* Y2ScGaN4 [Fmmm]: LDA calculated electronic band gap 0.45 eV
* CsCl-type yttrium antimonide [Pm-3m, #221]: rVV10 (remark: doubtful) Fermi velocity averaged over the Fermi surface 3.251 10⁵ m/s
* Sn3Np [Pm-3m, #221], +3% isotropic strain within the (001) plane: GGA-PBEsol cell volume per atom 24.5 Å³ per atom; vs expt.: unstrained Sn3Np (Pm-3m): volume = 24.77 Å³/atom (diffraction)
* Cu2Fe [Fmmm, #69]: r²SCAN (remark: not the ground state) net spin moment 0.00 μB per atom
* MgPbSe2 [Pmmn, #59]: r2SCAN+rVV10 effective mass of electrons 0.29 m₀
* Pd5Cu3 [P4/mmm], +0.75% shear strain between [100] and [001]: HSE06 calculated electronic band gap 0.00 eV
* K3In2Br5 [I4/mmm], -1.2% biaxial strain in the (100) plane: PET-OMat-S (machine-learned potential) cell volume per atom 37.1 Å³ per atom
* Sn3Al5 [P4/mmm, #123]: optB88-vdW cell volume per atom 22.5 Å³ per atom
* Ti4CoAl3 [Cm], +0.5% biaxial strain in the (001) plane: PET-OMat-S (machine-learned potential) E_strained − E_unstrained 0.342 meV/atom, mean in-plane normal stress in the tension-positive convention 0.720 GPa
* KCsP3 [Fmmm, #69]: HSE06 calculated electronic band gap 1.34 eV
* RuBa2LiO6 [Fm-3m, #225]: GGA-PBEsol formation energy per atom -2.00 eV atom⁻¹
* Ga5NAs3Bi [R3m, #160]: PET-OMat-S (machine-learned potential) cell volume per atom 23.0 Å³ per atom